DFT results

Within r2SCAN+rVV10, HfZr₂O₅Te (P-3m1, #164) is found to have a volume of 13.9 Å³/atom.

Within r²SCAN, Sc₇U₂S₁₀ (Pm, #6) is found to have a volume of 19.4 Å³/atom.

Within r2SCAN+rVV10, Cs2Pb2S3 (R-3m) is found to have a volume of 40.4 Å³/atom.

In experiments on NaTaO3 (Pnma), the volume is 11.74 Å³/atom (diffraction). Within r²SCAN, tetragonal NaTaO3 (P4/mbm) is found to have a volume of 11.9 Å³/atom.

Within r²SCAN, Ta₄V₂Ni₃Si₃ (Amm2, #38) is found to have a volume of 13.5 Å³/atom.

PbReO₄F (P2₁, #4) was studied in r2SCAN+rVV10, where its volume equals 14.5 Å³/atom.

Y2HgS4 (Fd-3m) was studied in r²SCAN, where its volume equals 25.6 Å³/atom.

CuGa₂Se₄ (P-42m, #111) was studied in r²SCAN, where its volume equals 23.4 Å³/atom.

LiFeTiO₄ (P4₁22, #91) was studied in r2SCAN+U, where its volume equals 10.3 Å³/atom.

When CsMnCl3 (R-3m) is measured, the volume is 27.94 Å³/atom (diffraction). Within r2SCAN+U+rVV10, cesium manganese trichloride (CsMnCl₃) (R-3m, #166) is found to have a volume of 27.5 Å³/atom.

Within HSE, FeOsCl₈ (Immm, #71) is found to have a volume of 30.1 Å³/atom.

Cs₃NiO₂(O₂) (P-1, #2) was studied in r2SCAN+U, where its volume equals 22.4 Å³/atom.

La₃EuO₄Se₂ (P3m1, #156) was studied in r²SCAN, where its volume equals 20.3 Å³/atom.

ordered Cs₀.₇₅Na₀.₂₅Au (Pmmn, #59) was studied in r²SCAN, where its volume equals 39.7 Å³/atom.

LiHSO4 (P1) was studied in r2SCAN+rVV10, where its volume equals 12.3 Å³/atom.

Within r²SCAN, NaFeO₃ (Pm-3m, #221) is found to have a volume of 10.1 Å³/atom.